crystal, space group, system, theory, cell volume per atom [Å³/atom], lab value
SiSn, P3m1, -, SevenNet-l3i5 (machine-learned potential), 27.4, -
Ga3PAsBi, Imm2, -, DFT (LDA), 23.8, -
TaRuIrCo, Pmmm, +1.6% uniaxial strain along [100], DFT (LDA), 13.4, -
InGa2Al2As5, Cm, -, DFT-PBE, 24.7, -
Mo3InTe3, P63/m, -3% biaxial strain in the (0001) plane, DFT (LDA), 22.6, -
spinel tricobalt tetraselenide, -, -, MACE-MPA-0 (machine-learned potential), 17.5, Co3Se4 (C2/m): volume = 16.40 Å³/atom (diffraction)
MgZn2O3, Cmc21, -2% uniaxial strain along [010], DFT-PBEsol, 11.8, -
Ti3TaSi8, Cm, -, PET-OMat-S (machine-learned potential), 14.6, -